DFT results

barium cobalt vanadate in R3̄, no. 148 was studied in r²SCAN+U, where its theoretical minimum direct energy gap equals 2.75 eV.
LiCuSe in P4/nmm, no. 129 was studied in r2SCAN meta-GGA, where its theoretical minimum direct energy gap equals 1.23 eV.
MnInAlTe₄ in I4̄, no. 82 was studied in HSE06 hybrid DFT, where its theoretical minimum direct energy gap equals 2.04 eV.
BaTh(BO₃)₂ in R3̄c, no. 167 was studied in HSE06 hybrid DFT, where its theoretical minimum direct energy gap equals 6.10 eV.
Within r²SCAN+U+rVV10, orthorhombic vanadium(III) orthophosphate in Cmcm, no. 63 is found to have a theoretical minimum direct energy gap of 1.51 eV.
ThTe₂Se in P2₁/m, no. 11 was studied in HSEsol, where its theoretical minimum direct energy gap equals 1.36 eV, its crystallographic density Dx equals 7.11 g/cm^3 and its energy relative to the most stable decomposition products equals 99 meV per atom.
Within HSE06 hybrid DFT, trilithium tantalate in P2/c, no. 13 is found to have a theoretical minimum direct energy gap of 6.24 eV, a crystallographic density Dx of 5.91 g/cm^3 and an energy relative to the most stable decomposition products of -19 meV per atom. Measurements on Li3TaO4 (alloy, Fm-3m) find a smallest direct gap of 4.95 eV (diffuse reflectance).
Within HSE06 hybrid DFT, K₂PtC₂ in P3̄m1, no. 164 is found to have a theoretical minimum direct energy gap of 1.68 eV.